## ordered ZnS₀.₅Se₀.₅ (P3m1, No. 156), biaxial ε∥ = +1%, (0001) plane
LDA results
remark: without LO-TO splitting
highest-frequency Γ mode without LO–TO splitting: 318 cm^-1

## Nb₂MoRu₉ (P4/mmm, No. 123)
PBE results
formation energy: -0.10 eV/atom

## Si5C3 (P-43m)
PBEsol results
K0: 165 GPa

## In4AlP5 (R3m)
PBEsol0 results
computed lowest direct bandgap: 2.253 eV
experiment: Al0.2In0.8P (P63mc): band gap = 1.8 eV (nanostructure, 300 K, broad cathodoluminescence peak assigned to the shell)

## MgZn4O5 (Cm), -0.5% biaxial strain in the (100) plane
HSE06@PBE results
computed lowest direct bandgap: 2.899 eV
experiment: Zn0.8Mg0.2O (alloy, Fm-3m): smallest direct gap = 4.73 eV (film, abstract says band gap)

## ScGe₂SbTe₅ (P3m1, No. 156), under uniaxial strain of -1.6% in the [11̄00] direction
rev-vdW-DF2 results
volume per atom: 28.9 Å³/atom

## wurtzite BAs (P63mc), -1.2% biaxial strain in the (0001) plane
PBEsol results
unit-cell parameter a: 3.321 Å
c lattice constant: 5.575 Å
calculated density: 5.347 g cm⁻³
mean nearest-neighbour distance: 2.045 Å
minimum distance from B to its nearest neighbors: 2.045 Å
distance from B to its farthest first-shell neighbor: 2.078 Å
experiment: unstrained BAs (zincblende, F-43m): density = 5.22 g/cm³ (300 K)

## Sc4C3 (R-3m)
PBEsol results
computed bandgap energy: 0.19 eV

## ReSTe (F4̄3m, No. 216)
revPBE results
remark: doubtful: it includes the strain energy of another functional's geometry
formation energy: -0.33 eV/atom

## crednerite (CuMnO₂), under uniaxial strain of -1.5% in the [010] direction
PBEsol results
remark: doubtful
density of states within about 0.2 eV of the Fermi energy: 0.097 states/eV per atom
spin polarisation in the vicinity of the Fermi level: 14.82 %
uniaxial stress (+ tensile, − compressive): -3.237 GPa

## cadmium dolomite (MgCdC₂O₆), shear strain of +5.4% between the [11̄00] and [0001] directions
WC results
strain energy Es: 4.092 meV/atom
shear stress τ: 2.307 GPa

## gray selenium (Se), under uniaxial strain of +1.6% in the [112̄0] direction
PBE+D4 results
volume per atom: 24.5 Å³/atom
experiment: unstrained Se (P3221): volume = 27.10 Å³/atom (diffraction)

## ordered KCl₀.₅Br₀.₅ (P4/mmm, No. 123)
RPBE results
hole effective mass mh* harmonically averaged over directions: 1.876 mₑ

## Cs2WTlF6 (Fm-3m), on the lattice of Rb2WTlF6
PBEsol results
mean nearest-neighbour distance: 2.341 Å
average Cs-site bond length (12 nearest neighbors): 3.298 Å

## rock-salt PbSe
rev-vdW-DF2 results
calculated density: 8.095 g cm⁻³
mean nearest-neighbour distance: 3.085 Å
unit-cell parameter a: 6.169 Å
shortest interatomic distance involving Pb: 3.085 Å
experiment: density = 8.1 g/cm³ (300 K), a = 6.12 Å (rock-salt, 300 K)

## GeO₂ (C222₁, No. 20)
SevenNet-0+D3(BJ) (machine-learned potential) results
volume per atom: 16.0 Å³/atom
experiment: GeO2 (P42/mnm): volume = 9.20 Å³/atom (diffraction)

## GaAl₂N₃ (C222, No. 21), under an applied pressure of 2.5 GPa
LAK results
hole effective mass mh* harmonically averaged over directions: 0.678 mₑ

## CsCl-type AuZn, biaxial ε∥ = -1.2%, (001) plane
SevenNet-0 (machine-learned potential) results
volume per atom: 16.4 Å³/atom
experiment: unstrained AuZn (Pm-3m): volume = 15.58 Å³/atom (diffraction)

## Cd₃BeS₃Se (R3m, No. 160)
PBEsol results
computed lowest direct bandgap: 1.480 eV

## KLaNBr (R3m, No. 160), biaxial ε∥ = +1.6%, (112̄0) plane
AM05 results
volume per atom: 25.9 Å³/atom

## W₂NiAl₅ (P4/mmm, No. 123)
PBE results
volume per atom: 14.6 Å³/atom

## PbSiGe₂ (P3m1, No. 156), under uniaxial strain of -2.25% in the [0001] direction
optB88-vdW results
density of states within about 0.2 eV of the Fermi energy: 0.125 states/eV per atom

## CoPd₃GeSi₃ (Pm, No. 6), under an applied pressure of 2 GPa
optB86b-vdW results
volume per atom: 14.2 Å³/atom

## Ni₃Al₇ (Im3̄m, No. 229)
EAM (force field) results
lowest q = 0 optical phonon frequency ν_opt (minus sign if imaginary): -64.73 cm^-1

## AlInGa₂O₆ (P3̄m1, No. 164)
SevenNet-0+D3(BJ) (machine-learned potential) results
elastic constant C44: 91.51 GPa
VRH Poisson's ratio: 0.341
longitudinal wave speed cL in a polycrystal: 6.863 km/s
polycrystalline shear wave velocity: 3.371 km/s
Debye temperature from elastic wave velocities: 510.0 K

## NbPtSe₄ (P2/m, No. 10)
rVV10 results
density of states within about 0.2 eV of the Fermi energy: 0.620 states/eV per atom

## Pb₂HfTiO₆ (Fm3̄m, No. 225), biaxial ε∥ = +1.5%, (001) plane
r²SCAN results
strain energy Es: 6.358 meV/atom
average in-plane normal stress (+ tensile, − compressive): 5.300 GPa

## Zr₂TiPdSi₄ (Pm, No. 6), biaxial ε∥ = +1.2%, (010) plane
SCAN results
density of states within about 0.2 eV of the Fermi energy: 0.507 states/eV per atom

## Fe₂CO (R3̄m, No. 166)
PET-OMat-S (machine-learned potential) results
volume per atom: 10.3 Å³/atom

## ordered In₁.₅Ga₀.₅O₃ (R3, No. 146), biaxial ε∥ = -2.4%, (0001) plane
PBE results
electron effective mass: 0.17 mₑ

## 2H-AgInO₂
PBE results
volume per atom: 15.4 Å³/atom
experiment: AgInO2 (R-3m): volume = 14.63 Å³/atom (diffraction)

## beta-Li₃VO₄, +1.5% (001) biaxial strain, out-of-plane dimension fixed
PBEsol results
lowest q = 0 optical phonon frequency ν_opt (minus sign if imaginary): 141.1 cm^-1
average high-frequency dielectric constant: 3.208
polarization-averaged long-wavelength refractive index: 1.791